{"formula": "PtNi2", "sg": "P2_1/m, no. 11", "case": "spins ferromagnetic", "xc": "DFT (LDA)", "volume [Å^3/atom]": 12}
{"formula": "PbF2", "sg": "P41212", "xc": "LAK", "volume [Å^3/atom]": 18, "measured": "PbF2 (Fm-3m): volume 17.46 Å³/atom (diffraction)"}
{"formula": "CsSb2Se4", "sg": "P-1, no. 2", "case": "+3% biaxial strain in the (001) plane", "xc": "DFT-PBEsol", "volume [Å^3/atom]": 31}
{"formula": "GaAl2P2As", "sg": "Imm2, no. 44", "xc": "MACE-MPA-0 (machine-learned potential)", "volume [Å^3/atom]": 22}